Computed values

Task: estimate the DFT (r2SCAN) result for Hf<sub>2</sub>ZrNi<sub>2</sub>Pd<sub>2</sub>As<sub>4</sub> (Fmm2).
Answer: mean atomic volume 19 A^3/atom

Q: What does r2SCAN+D4 give for Cu<sub>2</sub>In (Cmcm)?
A: The mean atomic volume is 15 A^3/atom.

Q: What does PET-OMat-S (machine-learned potential) give for Mg<sub>4</sub>Hf<sub>3</sub>ZrNi<sub>8</sub> (I4/mmm)?
A: The mean atomic volume is 15 A^3/atom.

Task: estimate the rev-vdW-DF2 result for Se<sub>2</sub>Te (C2).
Answer: mean atomic volume 27 A^3/atom

Q: What does DFT (r2SCAN) give for Zr<sub>4</sub>AuIn<sub>3</sub> (P4/mmm)?
A: The mean atomic volume is 21 A^3/atom.

Task: estimate the PET-MAD-S 1.6+D3(BJ) (machine-learned potential) result for Ba<sub>2</sub>SrV<sub>2</sub>O<sub>8</sub> (R-3m).
Answer: mean atomic volume 15 A^3/atom

Q: What does r2SCAN+D3(BJ) give for Sb<sub>2</sub>STe<sub>2</sub> (P2/m)?
A: The mean atomic volume is 30 A^3/atom.

Q: What does PET-OMAD-S (machine-learned potential) give for In<sub>4</sub>GaTe<sub>4</sub>Se (Imm2)?
A: The mean atomic volume is 27 A^3/atom.

Q: What does DFT-PBEsol give for Ba2O (P4/nmm)?
A: The mean atomic volume is 39 A^3/atom.

Q: What does DFT (r2SCAN) give for AgO (C2/c)?
A: The mean atomic volume is 15 A^3/atom.
Measurements on it find a volume of 13.33 Å³/atom (diffraction).

Task: estimate the r2SCAN+D3(BJ) result for Sn<sub>4</sub>GeS<sub>4</sub>Se<sub>6</sub> (Cm).
Answer: mean atomic volume 24 A^3/atom

Task: estimate the SevenNet-0 (machine-learned potential) result for La<sub>2</sub>RhSn<sub>4</sub> (Amm2).
Answer: mean atomic volume 27 A^3/atom

Task: estimate the DFT (r2SCAN) result for RbCrSe<sub>2</sub> (R-3m).
Answer: mean atomic volume 25 A^3/atom

Q: What does optPBE-vdW give for Cu2In2Te3S (C2)?
A: The mean atomic volume is 29 A^3/atom.

Q: What does PET-OMat-S (machine-learned potential) give for NdAgSn (P6<sub>3</sub>mc)?
A: The mean atomic volume is 26 A^3/atom.

Q: What does DFT-PBEsol give for Cd<sub>4</sub>ZnS<sub>4</sub>Se (Imm2)?
A: The mean atomic volume is 24 A^3/atom.

Q: What does DFT-PBEsol give for Ni<sub>3</sub>AgCoCuSn<sub>2</sub> (Pm)?
A: The mean atomic volume is 13 A^3/atom.

Task: estimate the SevenNet-l3i5+D3(BJ) (machine-learned potential) result for Ba<sub>2</sub>LuInO<sub>5</sub> (Cm).
Answer: mean atomic volume 18 A^3/atom

Task: estimate the DFT-PBEsol result for Hf<sub>2</sub>ZrO (Pnna).
Answer: mean atomic volume 17 A^3/atom

Task: estimate the PET-OMat-S (machine-learned potential) result for Ti<sub>2</sub>CoGe (Pmc2<sub>1</sub>).
Answer: mean atomic volume 15 A^3/atom

Task: estimate the DFT-PBEsol result for TaNb<sub>3</sub>Ru<sub>4</sub> (P4/mmm).
Answer: mean atomic volume 16 A^3/atom

Q: What does DFT-PBEsol give for HfTi2SiC4 (P3m1)?
A: The mean atomic volume is 13 A^3/atom.

Task: estimate the MACE-MPA-0 (machine-learned potential) result for Cu<sub>4</sub>GaFe<sub>3</sub>S<sub>8</sub> (C2) (remark: not the ground state).
Answer: mean atomic volume 18 A^3/atom

Q: What does BEEF-vdW give for Al6GaInSb8 (No. 8)?
A: The mean atomic volume is 31 A^3/atom.